First-principles data

PBE0@PBE predicts that Ga$_3$Al$_5$N$_8$ (Pm) (50% unlike-species pairs, Pm ordering) has a calculated smallest direct gap of 5.284 eV.

TASK gives C$_4$H$_6$O$_2$S$_2$ (P-1) a calculated smallest direct gap of 3.171 eV.

sX-LDA predicts that SbOCl (P4/nmm) (constrained to the GdOCl lattice) has a calculated smallest direct gap of 2.425 eV.

hybrid DFT (HSE06) gives Cs$_4$RbCuO$_2$Se (P4/mmm) a calculated smallest direct gap of 2.048 eV.

optB86b-vdW gives Rb$_2$LaBiS$_4$ (P2/m) (1 GPa) a calculated smallest direct gap of 2.207 eV.

LC-ωPBE gives NaInHfF$_6$ (P312) ((10-10) plane strained biaxially by +1%) a calculated smallest direct gap of 10.60 eV.

AK13 predicts that C$_{14}$H$_4$S$_{12}$ (P-1) (4 GPa) has a calculated smallest direct gap of 1.380 eV.

DFT (PBEsol) gives beta-Si3N4 (P63/m) (-2.4% uniaxial strain along [0001], other dimensions held) a calculated smallest direct gap of 4.713 eV. In the lab, unstrained Si3N4 (cubic spinel, Fd-3m) shows a band gap of 4.8 eV (powder, soft X-ray absorption and emission spectroscopy).

GW (G₀W₀@HSE06) gives CsSbN2 (Fd-3m) a calculated smallest direct gap of 1.975 eV.

DD-r²SCANH predicts that C3H12GaN (R3m) (at 2 GPa) has a calculated smallest direct gap of 8.936 eV.

DD-r²SCANH+SOC gives CdHgS$_2$ (Pna2$_1$) ((001) plane strained biaxially by +0.75%) a calculated smallest direct gap of 1.518 eV.

LC-ωPBE gives C$_4$H$_{12}$F$_4$O$_2$Te$_2$Ge$_2$ (P-1) (4.5 GPa) a calculated smallest direct gap of 9.432 eV.

DFT (r2SCAN) gives Pb$_2$ZrSnO$_6$ (Pmm2) ((001) plane strained biaxially by -1%) a calculated smallest direct gap of 3.295 eV.

HSEsol gives Au$_3$BrI$_2$ (Imm2) a calculated smallest direct gap of 1.151 eV and a hole mass (harmonic mean over directions) of 0.532 m_e.

mBEEF predicts that orthorhombic InVO$_4$ (15 GPa) has a calculated smallest direct gap of 2.254 eV.

hybrid DFT (HSE06) gives Sr$_2$Se$_3$ (P-1) a calculated smallest direct gap of 1.943 eV, a shear modulus (Hill average) of 17.23 GPa, a Young's modulus (Hill average) of 45.36 GPa, a Poisson's ratio (Hill average) of 0.316, a longitudinal speed of sound in a polycrystal of 3.755 km/s and a transverse speed of sound in a polycrystal of 1.947 km/s.